Simulation summary

[LC-ωPBE] carobbiite (FK), at the r2SCAN geometry: calculated minimum direct band gap = 13.99 eV [observed: band gap 10.8 eV]
[SCAN] Ba2O11Te2V2 (space group P2_1/m): mean atomic volume = 16.2 Å³ per atom [observed: volume 16.18 Å³/atom (293 K, diffraction)]
[BLYP] BrCuSe3 (space group Pmna) (remark: it relaxed far from the starting structure): bulk modulus B = 13 GPa
[r2SCAN0] barium bismuth indium sulfide (Ba2BiInS5) (space group Cmc2_1), r2SCAN+rVV10 optimized structure: calculated E_gap = 3.15 eV [observed: band gap 1.55 eV (UV-vis-NIR optical absorption)]
[HSE06+D3] O5Sb2 (space group C2/c): unit cell dimension a = 12.585 Å, unit-cell edge length b = 4.752 Å, lattice constant c = 5.403 Å, interaxial angle β = 103.97 deg [observed: a = 12.65, b = 4.78, c = 5.42 Å (powder, X-ray diffraction, on the paper's own axes)]
[RPA] Ni2B (space group I4/mcm), on the r2SCAN structure: energy of cohesion = 4.92 eV atom⁻¹
[r2SCAN0] hexagonal GaInO3: calculated E_gap = 4.60 eV [observed: GaInO3 (β-Ga2O3 type, C2/m): band gap 3.3 eV (approximate)]
[PBE+D3] defect stannite HgIn2Te4: bulk modulus B = 29 GPa [observed: bulk modulus 29.9 GPa (defect stannite, single crystal, 77 K or room temperature, ultrasonic pulse superposition)]